Crystal	Space group	Case	Functional	Computed direct gap E_g,dir [eV]	experiment
LaNaO6Sn2	P4/mmm	-	r²SCAN0	5.053	-
B2Hg2O5	P-1	constrained to the Cd2B2O5 lattice	HSE06@PBE	3.629	-
ordered W0.5Mo0.5Te2	P-3m1	-1% axial strain in the [0001] direction	LAK	1.014	-
Ga5Al3N8	P3m1	-	revPBE	2.596	-
rhombohedral AlBiO3	R3c	-1.2% axial strain in the [0001] direction	HSEsol	4.008	-
MgZn2S2Se	P3m1	+1.5% biaxial strain in the (0001) plane	HSE06@PBE	2.563	-
AlBN2	P3m1	-1.2% axial strain in the [0001] direction	PBE0@PBE	7.299	-
CaO6SrTi2	P4/mmm	-	PBE+U	2.768	-
AlSe4V	I-4	(001) biaxial strain, ε = +1.2%	PBEsol	0.763	-
GeMoS8Y2	I-4m2	-3% (001) biaxial strain, out-of-plane dimension fixed	PBE	0.832	-
SiC	P3m1	-1.2% biaxial strain in the (10-10) plane	GW (G0W0 from PBEsol)	3.758	unstrained SiC (3C, F-43m): smallest direct gap = 6.0 eV (298 K)
Ba2H6Hg	I4/mmm	-	HSE06	2.149	-
SiO2	P212121	-	HSE06@PBE	7.410	SiO2 (P42/mnm): optical gap = 8.75 eV (single crystal, 290 K, optical absorption threshold)
GeSe	P63mc	-	rev-vdW-DF2	1.190	GeSe (Pnma): smallest direct gap = 1.15 eV (single crystal, room-temperature absorption)
AlAs3In3P	Pm	under an applied pressure of 4.5 GPa	AM05	0.534	-
AgReO4	I41/a	+3.6% biaxial strain in the (100) plane	HSE06@PBE	4.025	-
ordered MoSe0.5Te1.5	-	2D form	HSE06	1.644	-
MoSeTe	P63mc	-	r²SCAN	1.302	-
Al5N6Y	P-3m1	under an applied pressure of 4 GPa	PBEsol	1.152	-
Pb2ZrSnO6	Fm-3m	-	WC	2.465	-
ClO4PSb4	C2/m	-	HSE06@PBE	0.654	-
CuLu3S3Te2	P-62m	(10-10) biaxial strain, ε = +3%	B3LYP	2.746	-
BaO3Ti	Pm-3m	constrained to the SrTiO3 lattice	HSE03	3.134	unstrained BaO3Ti (Pm-3m): band gap = 3.41 eV (thermal gap from high-temperature equilibrium conductivity (above 600 C), conductivity minimum vs PO2)
Ba2NbO6Sc	P4/mmm	-	vdW-DF-cx	0.619	-
BN	Fmm2	-2.4% axial strain in the [100] direction	HSE06	5.981	BN (hexagonal layered, P63/mmc): smallest direct gap = 6.36 eV (film, 300 K, photocurrent excitation spectroscopy)
SrPbHfTiO6	Pmm2	-1.2% uniaxial strain along [100]	PBE	2.867	-
PbSnAs2	-	sheet	LDA	0.637	-
ordered Sn0.25Si0.75O2	P-4	-	PBE0	6.423	-
OZn	P42/mnm	-	HSE06@PBE	2.545	OZn (P63mc): band gap = 3.25 eV
monoclinic HfO2	-	-	LDA	4.014	smallest direct gap = 5.61 eV (monoclinic, powder, 300 K, diffuse reflectance)
CaCdF4	P4/mmm	+1.6% (100) biaxial strain, out-of-plane dimension fixed	HSE06	6.229	-
CdMg2Se4Zn	Cm	-	PBEsol+D3(BJ)	1.759	-